DFT results

cubic perovskite TlMnCl3 (Pm-3m), O substituting for Cl, 1 in 18 by DD-PBE0 → computed widest gap near the Fermi level 3.351 eV, computed gap between filled and empty levels 3.351 eV, net spin moment of the cell 1 μB, largest spin moment on one atom 4.537 μB
double perovskite CaO₆Sr₂W (P2₁/c), S dopant on an O site (site 1 of 3), 1 in 24 by mBEEF → computed widest gap near the Fermi level 3.024 eV, computed gap between filled and empty levels 3.024 eV [measured: undoped CaO6Sr2W (double perovskite, P21/c): band gap 3.51 eV (powder, optical gap quoted from earlier work)]
FeLa₂LiO₆ (R-3), Si dopant on a Fe site, 1 in 4 by DFT-PBEsol (remark: not the ground state) → computed widest gap near the Fermi level 0.717 eV, computed gap between filled and empty levels 0.000 eV
La₃NTe₃ (C2/m), P dopant on a N site, 1 in 4 by DFT (r2SCAN) → computed widest gap near the Fermi level 1.300 eV, computed gap between filled and empty levels 1.300 eV
ZnMoO4 (P2/c), Se substituting for O (3-fold site), 1 in 32 by hybrid DFT (HSE06) → computed widest gap near the Fermi level 1.992 eV, computed gap between filled and empty levels 1.992 eV [measured: undoped ZnMoO4 (wolframite, P2/c): band gap 3.22 eV]
In5Al2PAs6 (Imm2), Sn substituting for In (site 2 of 5), 1 in 10 by DFT (r2SCAN) → computed widest gap near the Fermi level 0.505 eV, computed gap between filled and empty levels 0.000 eV
ordered Cd₀.₇₅Zn₀.₂₅S₀.₂₅Se₀.₇₅ (Pm), neutral antisite Zn on the Cd sublattice (site 3 of 3), 32-atom cell by hybrid DFT (HSE06) → computed widest gap near the Fermi level 1.598 eV, computed gap between filled and empty levels 1.598 eV
Ba₃MgNbO₉Ta (P3m1) by DD-PBE0 → computed widest gap near the Fermi level 5.087 eV, computed gap between filled and empty levels 5.087 eV